Simulation summary

Task: estimate the vdW-DF-cx result for a Pb_Sc center in thortveitite-type Sc2Ge2O7 (with 25% lead).
Answer: calculated widest gap near the Fermi level 2.871 eV and calculated gap between filled and empty levels 0.000 eV

Q: What does BEEF-vdW give for a neutral Li interstitial in PbCdZn6Se8 (P-42m) (32-atom cell)?
A: The calculated widest gap near the Fermi level is 0.268 eV and the calculated gap between filled and empty levels is 0.000 eV.

Q: What does DD-RSH-CAM give for La substituting for Hf (6-fold site) in Ca4Hf4O11 (Pm) (1 in 8)?
A: The calculated widest gap near the Fermi level is 3.193 eV, the calculated gap between filled and empty levels is 1.859 eV, the net spin moment of the cell is 1 μB and the largest spin moment on one atom is 0.032 μB.

Q: What does DFT (LDA) give for a V_O^{0} center (site 3 of 4) in triclinic Ag3AsO4 (P-1) (supercell size: 32 atoms)?
A: The calculated widest gap near the Fermi level is 0.624 eV and the calculated gap between filled and empty levels is 0.624 eV.
Experimentally, undoped Ag3AsO4 (P-43n) has a band gap of 1.6 eV (powder).

Q: What does DFT-HSE06 give for a Si_B center in monoclinic LaBS3 (C2/m) (1 out of 8)?
A: The calculated widest gap near the Fermi level is 2.632 eV and the calculated gap between filled and empty levels is 0.000 eV.
Experiment gives undoped LaBS3 (Pna21) a band gap of 2.9 eV (powder, diffuse reflectance).

Q: What does HSE06+SOC give for a 2D sheet of Mo2SSeTe2?
A: The calculated widest gap near the Fermi level is 1.666 eV and the calculated gap between filled and empty levels is 1.666 eV.

Task: estimate the DFT-HSE06 result for a S_O center (site 2 of 6) in monoclinic Ca4LaB3O10 (Cm) (with 10% sulfur).
Answer: calculated widest gap near the Fermi level 4.762 eV and calculated gap between filled and empty levels 4.762 eV

Q: What does DD-r²SCANH give for a Fe_Ge center (site 3 of 3) in wollastonite-type CaGeO3 (1 out of 6)?
A: The calculated widest gap near the Fermi level is 4.075 eV, the calculated gap between filled and empty levels is 4.075 eV, the net spin moment of the cell is 4 μB and the largest spin moment on one atom is 3.371 μB.

Task: estimate the DFT-r2SCAN result for a H_i^{0} center in trigonal RbNaPtF6 (P312) (supercell size: 27 atoms).
Answer: calculated widest gap near the Fermi level 1.912 eV and calculated gap between filled and empty levels 1.912 eV

Task: estimate the RS-DDH result for Sr2SnO4 (P42/ncm).
Answer: calculated widest gap near the Fermi level 5.527 eV and calculated gap between filled and empty levels 5.527 eV
In experiments on Sr2SnO4 (Cmce), the optical gap is 4.6 eV (roughly, at an unstated temperature, by optical absorption).

Task: estimate the r²SCAN+rVV10 result for Sb substituting for Bi (site 2 of 2) in Ag2Bi2O2SSe (P4mm) (1 in 8).
Answer: calculated widest gap near the Fermi level 0.745 eV and calculated gap between filled and empty levels 0.745 eV

Task: estimate the DFT-HSE06 result for Pb substituting for Nb in rhombohedral KNbO3 (R3m) (1 in 7).
Answer: calculated widest gap near the Fermi level 3.563 eV, calculated gap between filled and empty levels 0.000 eV, net spin moment of the cell 0.999 μB and largest spin moment on one atom 0.097 μB